Computed values

crystal & symmetry & system & theory & remark & result & expt. \\
\hline
AuGa$_5$Te$_8$ & C2 & neutral interstitial tellurium ($\mathrm{Te_{i}}$), supercell size: 56 atoms & HSEsol & doubtful & calculated largest E$_g$ near the Fermi energy 0.382 eV; calculated E$_{LUMO}$ − E$_{HOMO}$ 0.382 eV & - \\
Li$_2$InGaS$_4$ & I$\bar{4}$ & - & RS-DDH & - & calculated largest E$_g$ near the Fermi energy 4.148 eV; calculated E$_{LUMO}$ − E$_{HOMO}$ 4.148 eV & - \\
MgCd$_7$S$_4$Se$_4$ & P1 & - & B3PW91 & - & calculated largest E$_g$ near the Fermi energy 2.291 eV; calculated E$_{LUMO}$ − E$_{HOMO}$ 2.291 eV & - \\
CsCrTe$_2$ & R3m & neutral missing cesium atom ($\mathrm{v_{Cs}}$), supercell size: 28 atoms & r2SCAN meta-GGA & - & calculated largest E$_g$ near the Fermi energy 0.673 eV; calculated E$_{LUMO}$ − E$_{HOMO}$ 0.000 eV & - \\
YNaP2S6 & P-1, #2 & P(S)^× defect (site 5 of 6), simulation box of 40 atoms & r2SCAN+rVV10 & - & calculated largest E$_g$ near the Fermi energy 1.554 eV; calculated E$_{LUMO}$ − E$_{HOMO}$ 1.204 eV & - \\
Ga$_2$Al$_2$BAs$_5$ & R3m & substitutional tin on the aluminum site ($\mathrm{Sn_{Al}}$) (site 2 of 2), 1-in-8 replacement & r2SCAN+rVV10 & - & calculated largest E$_g$ near the Fermi energy 0.516 eV; calculated E$_{LUMO}$ − E$_{HOMO}$ 0.000 eV & - \\
monoclinic wolframite ScNbO$_4$ & - & substitutional potassium on the scandium site ($\mathrm{K_{Sc}}$), 1-in-8 replacement & DD-r2SCANH & - & calculated largest E$_g$ near the Fermi energy 3.342 eV; calculated E$_{LUMO}$ − E$_{HOMO}$ 3.342 eV; net spin magnetisation per cell 2 μB; largest single-site spin moment (m$_{max}$) 0.506 μB & undoped ScNbO4 (monoclinic wolframite-type, P2/c): band gap 4.8 eV (powder, UV-vis diffuse reflectance) \\
Li$_3$BrI$_2$ & Imm2 & substitutional tellurium on the iodine site ($\mathrm{Te_{I}}$), 1-in-18 replacement & HSE06 hybrid DFT & - & calculated largest E$_g$ near the Fermi energy 3.025 eV; calculated E$_{LUMO}$ − E$_{HOMO}$ 1.491 eV; net spin magnetisation per cell 1 μB; largest single-site spin moment (m$_{max}$) 0.492 μB & - \\
zinc-blende MgSe & F-43m & Mn substituting for Mg, 1 in 27 & r2SCAN meta-GGA & - & calculated largest E$_g$ near the Fermi energy 2.898 eV; calculated E$_{LUMO}$ − E$_{HOMO}$ 2.898 eV & undoped MgSe (zinc blende, F-43m): band gap 4.05 eV (300 K) \\
AsS$_2$ & - & neutral arsenic-on-sulfur antisite defect ($\mathrm{As_{S}}$) (next to 1 S) in a sheet, supercell size: 30 atoms & vdW-DF-C09 & - & calculated largest E$_g$ near the Fermi energy 1.278 eV; calculated E$_{LUMO}$ − E$_{HOMO}$ 0.000 eV & - \\
ZnHfN$_2$ & P3m1 & substitutional phosphorus on the nitrogen site ($\mathrm{P_{N}}$) (6-fold site), 1-in-18 replacement & HSE06 hybrid DFT & - & calculated largest E$_g$ near the Fermi energy 2.818 eV; calculated E$_{LUMO}$ − E$_{HOMO}$ 2.818 eV & - \\
KCdN3O6 & R3 & Mg substituting for K, 1 in 4 & DD-RSH-CAM & - & calculated largest E$_g$ near the Fermi energy 4.044 eV; calculated E$_{LUMO}$ − E$_{HOMO}$ 1.792 eV; net spin magnetisation per cell 1 μB; largest single-site spin moment (m$_{max}$) 0.135 μB & - \\
MgCdSSe & P3m1 & substitutional antimony on the sulfur site ($\mathrm{Sb_{S}}$) (next to 3 Cd and 1 Mg), 1-in-8 replacement & M11 & - & calculated largest E$_g$ near the Fermi energy 2.071 eV; calculated E$_{LUMO}$ − E$_{HOMO}$ 0.000 eV; net spin magnetisation per cell 1 μB; largest single-site spin moment (m$_{max}$) 0.453 μB & - \\
Zr2I5Cl & Amm2 & - & CAM-B3LYP & doubtful & calculated largest E$_g$ near the Fermi energy 3.744 eV & - \\
LiAcSbH & P3m1 & - & HSE06 hybrid DFT & - & calculated largest E$_g$ near the Fermi energy 1.980 eV; calculated E$_{LUMO}$ − E$_{HOMO}$ 1.980 eV & - \\
fergusonite YNbO4 & C2/c & Ni substituting for Nb, 1 in 4 & r2SCAN meta-GGA & - & calculated largest E$_g$ near the Fermi energy 2.006 eV; calculated E$_{LUMO}$ − E$_{HOMO}$ 0.296 eV & undoped YNbO4 (monoclinic fergusonite, C2/c): band gap 4.55 eV (powder, UV-vis diffuse reflectance) \\
triclinic CuWO$_4$ & - & substitutional scandium on the tungsten site ($\mathrm{Sc_{W}}$), 1-in-4 replacement & HSE06 hybrid DFT & not the ground state & calculated largest E$_g$ near the Fermi energy 1.692 eV; calculated E$_{LUMO}$ − E$_{HOMO}$ 1.692 eV; largest single-site spin moment (m$_{max}$) 1.098 μB & undoped CuWO4 (P-1): band gap 2.25 eV \\
Sr3Cu2Zn2Sb4 & P-3m1 & Li substituting for Zn, 1 in 6 & HSE06 hybrid DFT & - & calculated largest E$_g$ near the Fermi energy 0.449 eV; calculated E$_{LUMO}$ − E$_{HOMO}$ 0.000 eV & - \\
beta-CaB$_4$O$_7$ & - & substitutional antimony on the calcium site ($\mathrm{Sb_{Ca}}$), 1-in-4 replacement & DD-PBE0 & - & calculated largest E$_g$ near the Fermi energy 3.671 eV; calculated E$_{LUMO}$ − E$_{HOMO}$ 2.926 eV; net spin magnetisation per cell 1 μB; largest single-site spin moment (m$_{max}$) 0.265 μB & - \\
LiZnBO$_3$ & P$\bar{1}$ & substitutional gallium on the boron site ($\mathrm{Ga_{B}}$) (site 2 of 2), 1-in-8 replacement & optB88-vdW & - & calculated largest E$_g$ near the Fermi energy 3.365 eV; calculated E$_{LUMO}$ − E$_{HOMO}$ 3.365 eV & - \\
Cu$_2$CdO$_4$ & I4$_1$/a & substitutional mercury on the cadmium site ($\mathrm{Hg_{Cd}}$), 1-in-4 replacement & HSE06 hybrid DFT & - & calculated largest E$_g$ near the Fermi energy 1.761 eV; calculated E$_{LUMO}$ − E$_{HOMO}$ 1.761 eV & - \\
K2TlFeO4 & No. 82 & - & r2SCAN50 & not the ground state & calculated largest E$_g$ near the Fermi energy 5.434 eV; calculated E$_{LUMO}$ − E$_{HOMO}$ 5.434 eV; largest single-site spin moment (m$_{max}$) 4.308 μB & - \\
Sr2ZnGe2OS6 & P-421m & N substituting for S (next to 1 Ge), 1 in 12 & HSE06 hybrid DFT & - & calculated largest E$_g$ near the Fermi energy 2.533 eV; calculated E$_{LUMO}$ − E$_{HOMO}$ 2.533 eV; net spin magnetisation per cell 1 μB; largest single-site spin moment (m$_{max}$) 0.561 μB & undoped Sr2ZnGe2OS6 (P-421m): band gap 3.73 eV (optical) \\
monoclinic Cu$_2$SiS$_3$ & - & substitutional tin on the silicon site ($\mathrm{Sn_{Si}}$), 1-in-6 replacement & DFT (PBEsol) & - & calculated largest E$_g$ near the Fermi energy 0.652 eV; calculated E$_{LUMO}$ − E$_{HOMO}$ 0.652 eV & undoped Cu2SiS3 (Cc): band gap 2.56 eV (powder) \\